Simulation summary

## Sr<sub>3</sub>Mn<sub>2</sub>Al<sub>2</sub>As<sub>2</sub>O<sub>5</sub> [No. 139]
r2SCAN meta-GGA results
magnetic moment: 0.00 μ_B/atom

## SrSc<sub>4</sub>HfN<sub>6</sub> [No. 164]
r2SCAN meta-GGA results
magnetic moment: 0.00 μ_B/atom

## ZnZrN<sub>2</sub> [No. 186]
r²SCAN+rVV10 results
magnetic moment: 0.00 μ_B/atom

## NbB<sub>3</sub> [No. 12]
r2SCAN meta-GGA results
magnetic moment: 0.00 μ_B/atom

## ferrous chloride [No. 36]
r²SCAN+U+rVV10 results
magnetic moment: 1.33 μ_B/atom
observed: FeCl2 (R-3m): saturation moment per atom = 1.467 μB (single crystal, in a saturating field, 4.2 K, saturation magnetisation above the metamagnetic transition)

## NaCrTe<sub>2</sub> [No. 227]
DFT (PBE) results
magnetic moment: 0.75 μ_B/atom
observed: NaCrTe2 (P-3m1): saturation moment per atom = 0.65 μB (single crystal, in a saturating field, 2 K, SQUID magnetometry)

## Ba<sub>2</sub>MnFeO<sub>5</sub> [No. 9]
r2SCAN meta-GGA results
magnetic moment: 0.00 μ_B/atom

## AuGaO2 [I41/a]
r²SCAN+rVV10 results
magnetic moment: 0.00 μ_B/atom

## Ti<sub>3</sub>Fe<sub>9</sub>Si<sub>4</sub> [No. 123]
r2SCAN meta-GGA results
magnetic moment: 0.25 μ_B/atom

## erbium aluminate [No. 62]
DFT (PBE) results
remark: 4f moments left out
magnetic moment: 0.00 μ_B/atom

## Ti<sub>2</sub>NiBeP<sub>2</sub> [No. 31]
r2SCAN meta-GGA results
magnetic moment: 0.00 μ_B/atom

## lithium fluoride [No. 194]
HSE06 hybrid DFT results
magnetic moment: 0.00 μ_B/atom

## NaBa<sub>2</sub>IrO<sub>6</sub> [No. 225]
r2SCAN meta-GGA results
magnetic moment: 0.00 μ_B/atom

## Rb<sub>2</sub>Pt<sub>7</sub> [No. 164]
r2SCAN meta-GGA results
magnetic moment: 0.00 μ_B/atom

## MgPt(CN)<sub>2</sub> [No. 139]
r2SCAN meta-GGA results
magnetic moment: 0.00 μ_B/atom

## strontium iron tungstate [No. 103]
r²SCAN+U results
magnetic moment: 0.00 μ_B/atom